- TiTa2Mo (space group Fm-3m): rMS-RPBEl cell volume per atom 17 Å3/atom
- lithium tungsten sulfide (Li$_{2}$WS$_{4}$) (space group I$\bar{4}$2m): r2SCAN+rVV10 cell volume per atom 24 Å3/atom
- baddeleyite-type TaNO, under 15 GPa pressure: DFT (r2SCAN) cell volume per atom 10 Å3/atom; vs experiment: TaNO (P21/c) at ambient pressure: volume 10.66 Å³/atom (diffraction)
- MnAu$_{14}$Sn intermetallic (space group P4/mmm): DFT (r2SCAN) cell volume per atom 18 Å3/atom
- SrPb$_{2}$ intermetallic (space group P2$_{1}$/m): PET-OMAD-S (machine-learned potential) cell volume per atom 34 Å3/atom
- CsRb3P2Br10 (space group Pmm2): MACE-MPA-0 (machine-learned potential) cell volume per atom 40 Å3/atom
- CoPt2Zn (space group P4mm): MACE-MPA-0 (machine-learned potential) cell volume per atom 14 Å3/atom
- potassium lithium scandium bromide (K$_{2}$LiScBr$_{6}$) (space group I4/m), (001) biaxial strain, ε = -0.75%: hybrid DFT (HSE06) cell volume per atom 30 Å3/atom
- UCu2Si2 (space group I4/mmm): optB88-vdW cell volume per atom 16 Å3/atom; vs experiment: volume 15.75 Å³/atom (diffraction)
- TiNb5Ge3 (space group R3): DFT (PBEsol) cell volume per atom 18 Å3/atom
- MnCoNi$_{14}$ intermetallic (space group Amm2), -3.6% uniaxial strain parallel to [010]: MEAM (force field) cell volume per atom 11 Å3/atom
- Rh$_{4}$CuAl$_{5}$ intermetallic (space group P4/mmm), (001) biaxial strain, ε = +1.2%: DFT (r2SCAN) cell volume per atom 13 Å3/atom
- nickel boride (Ni$_{5}$B$_{2}$) (space group Cmmm), ferromagnetic configuration: HISS (remark: doubtful: the cell isn't fully relaxed) cell volume per atom 10 Å3/atom
- Cd2HfTiO6 (space group R3), +3% uniaxial strain along [0001]: DFT (r2SCAN) cell volume per atom 13 Å3/atom
- cadmium zinc telluride (CdZn$_{7}$Te$_{8}$) (space group R3m): DFT (PBEsol) cell volume per atom 29 Å3/atom
- cesium sodium cadmium antimonide (CsNaCd$_{2}$Sb$_{2}$) (space group P$\bar{3}$m1), +3% uniaxial strain parallel to [1$\bar{1}$00]: DFT (PBEsol) cell volume per atom 32 Å3/atom